At the WC level, the (101) surface of C16 Zr2Fe (8.3 Å thick) shows a calculated band gap Eg of 0.00 eV. In experiments on bulk Zr2Fe (C16, I4/mcm), the band gap is 0 eV (a metal, no gap).

At the PBEsol level, niobium mononitride (NbN) [I4_1md] shows a calculated band gap Eg of 0.25 eV. As measured, NbN (δ, cubic, Fm-3m) has a band gap of 0 eV (a metal, no gap).

According to HSE06@PBE, a two-dimensional crystal of ordered W0.5Mo0.5Te2 [Cm] (2-layer-thick film) has a calculated band gap Eg of 1.39 eV.

According to PBEsol, ordered PtS0.5Se0.5Te [P3m1] has a calculated band gap Eg of 0.00 eV.

According to LDA, YIn3N4 [Cmmm] has a calculated band gap Eg of 0.00 eV.

At the SCAN level, a two-dimensional crystal of 4H-tin(IV) sulfide (2-layer-thick film) shows a calculated band gap Eg of 1.73 eV. In experiments on bulk SnS2 (4-layer polytype, P63mc), the band gap is 2.22 eV (optical absorption).

At the HSE06@PBE level, a two-dimensional crystal of Al3In2GaTe2Se4 shows a calculated band gap Eg of 2.63 eV.

At the PBE+D3 level, a sheet of CdBrI [P3m1] (1 layer) shows a calculated band gap Eg of 2.56 eV.